{"formula": "Sm(OH)S·H2O", "sg": "No. 8", "xc": "vdW-DF-cx", "formation energy [eV per atom]": -1.60}
{"formula": "beta-SrSi2", "xc": "r2SCAN", "formation energy [eV per atom]": -0.41, "expt.": "formation enthalpy = -120.9 kJ/mol (298 K, Knudsen effusion mass spectrometry and weight loss)"}